Calculated properties

rigid-ion Morse (force field) run on trigonal MgO3Zn2 [P3m1, #156], [11-20] axis strained uniaxially by +1.2% finished: average volume per atom = 11.8 Å³ per atom
DFT-LDA run on Rh [Im-3m] (remark: doubtful: it includes the strain energy of another functional's geometry) finished: energy relative to fcc = 412.2 meV/atom
MACE-MPA-0 (machine-learned potential) run on tetragonal CMgSc2Sn [P4/mmm, #123] finished: G_H = 68.61 GPa, aggregate Young's modulus Y (VRH) = 163.7 GPa, elastic constant C11 = 182.3 GPa, elastic constant C12 = 47.68 GPa, elastic constant C13 = 44.92 GPa, elastic constant C33 = 161.9 GPa
HSE06 hybrid DFT run on Tl2PuCl6 [P-3m1] finished: average volume per atom = 32.6 Å³ per atom
vdW-DF-cx run on monoclinic Al2InP2Sb [Cm, #8] (remark: doubtful: it includes the strain energy of another functional's geometry) finished: E_f = -0.31 eV atom⁻¹
HSE06 hybrid DFT run on rhombohedral Al2MgO4 [R3m, #160], [11-20] axis strained uniaxially by -3.6% finished: calculated minimum vertical band gap = 6.628 eV, E(ε) − E(0) = 11.89 meV/atom, uniaxial tensile stress (negative in compression) = -11.47 GPa
DFT (PBEsol) run on hexagonal C2SiTi [P6_3mc, #186] finished: average volume per atom = 11.6 Å³ per atom
GLLB-SC run on CdSiP2 [I-42d], -2.4% uniaxial strain along [110] finished: CBM effective mass = 0.35 mₑ
r2SCAN+rVV10 run on Ta2W6NbCo [Amm2] finished: magnetization M = 0.20 Bohr magnetons per atom
r2SCAN meta-GGA run on ScMnO3 [P21/c] (remark: not the ground state) finished: lattice parameter a = 5.045 angstrom, unit-cell parameter b = 5.393 angstrom, unit-cell edge length c = 8.922 angstrom, ρ = 4.709 g/cc, nearest-neighbor distance averaged over all atoms = 1.947 angstrom, β (conventional cell) = 120.8 deg; vs experimental value: a = 5.053 Å (293 K, on the paper's own axes); ScMnO3 (hexagonal, LuMnO3 type, P63cm): density 4.48 g/cm³ (X-ray)
SevenNet-0 (machine-learned potential) run on orthorhombic AuBiCs2 [Cmcm, #63] finished: K_0 = 13 GPa
HSE06 hybrid DFT run on L12 FePd3 finished: average volume per atom = 14.5 Å³ per atom
AM05 run on NiAg6 [I4/mmm] (remark: doubtful: the average over energy may be far from the value at the Fermi level itself, and can even change the other way) finished: electronic density of states near the Fermi level (within about 0.2 eV) = 0.443 states/eV per atom
MS2 run on triclinic C12H10I2CdN2O4 [P-1, #2] (remark: doubtful: it includes the strain energy of another functional's geometry) finished: E_f = -0.36 eV atom⁻¹
rVV10 run on triclinic C22H12Se4 [P-1, #2], cell parameters taken from C22H12S4 finished: calculated minimum vertical band gap = 1.437 eV
r2SCAN meta-GGA run on monoclinic NpSi2 [C2/c, #15], +4.5% equibiaxial strain in (001), other strain components zero finished: magnetization M = 0.00 Bohr magnetons per atom
EAM (force field) run on tetragonal Ag8Ta [I4/mmm, #139] finished: average volume per atom = 17.7 Å³ per atom
DFT (PBEsol) run on monoclinic CoRu5Sn6 [C2/m, #12], (001) plane strained biaxially by -2.4% finished: maximum first-shell Ru–neighbour separation r_max = 2.902 angstrom, out-of-plane strain normal to (001) = 3.194 %
r2SCAN meta-GGA run on tetragonal ordered NbW0.8Mo0.2 [P4/mmm, #123] finished: E_f = -0.05 eV atom⁻¹
r2SCAN+rVV10 run on tetragonal GeMn3Te4 [I-42m, #121], cell parameters taken from Cu3GeTe4 finished: magnetization M = 1.64 Bohr magnetons per atom
r2SCAN+D3(BJ) run on ZrSPo [Pnma] finished: average volume per atom = 28.4 Å³ per atom
DD-r2SCANH run on monoclinic C2I4O2Pt2 [C2/c, #15], pressurized to 1 GPa finished: calculated band gap = 2.88 eV
MACE-MPA-0 (machine-learned potential) run on tetragonal Ge3Y [I4/mmm, #139] finished: E_f = -0.39 eV atom⁻¹
DFT-LDA run on tetragonal IrNb [P4/mmm, #123], [001] axis strained uniaxially by -2% finished: power reflection coefficient at 589 nm = 59.42 %, 589 nm refractive index = 4.803, extinction coefficient at 589 nm = 3.697, 193 nm refractive index = 1.207, extinction coefficient at 193 nm = 2.748